DFT results

Calculations on Co4SiGe3 in Cm with SevenNet-l3i5 (machine-learned potential) yield a shear modulus (Hill average) of 64.52 GPa and a Young's modulus (Hill average) of 170.2 GPa.
Calculations on a (110)-oriented surface of Ni$_{2}$WTi in P4/mmm (7.5 Å thick film) with r2SCAN+rVV10 (remark: doubtful) yield a work function of 4.26 eV.
With PBEsol, we obtain for a (100)-oriented surface of Al$_{2}$NiPt in I4/mmm (4.1 Å thick film) a work function of 4.85 eV.
Calculations on a (100)-oriented surface of NbVO$_{4}$ in P$\bar{4}$2$_{1}$m (9.4 Å thick film) with LDA (remark: doubtful: it includes the strain energy of another functional's geometry) yield a surface energy of 1.42 J/m2.
Calculations on a (10$\bar{1}$0)-oriented surface of MnCdTe$_{2}$ in P$\bar{3}$m1 (7.3 Å thick film) with PBEsol (remark: not the ground state) yield a theoretical band gap of 0.00 eV. Experiment gives bulk MnCdTe2 (alloy, F-43m) a band gap of 2.2 eV (293 K, optical absorption edge).
With r2SCAN, we obtain for a neutral Si vacancy (site 1 of 2) in SnGeSi2O8 in Cmm2 (24-atom cell) a net spin moment of the cell of 3.998 μB and a largest spin moment on one atom of 0.581 μB.
Calculations on an In dopant on a Zn site (In$_{Zn}$) (8-fold site) in Zn$_{5}$V$_{4}$ in I4/mmm (dopant: In, 10%) with WC (remark: doubtful: the average over energy may be far from the value at the Fermi level itself, and can even change the other way) yield a density of states within about 0.4 eV of the Fermi level of 0.610 states/eV per atom.
With rSCAN, we obtain for Al a volume of 16.0 Å³/atom. Measurements on it find a volume of 16.41 Å³/atom (diffraction).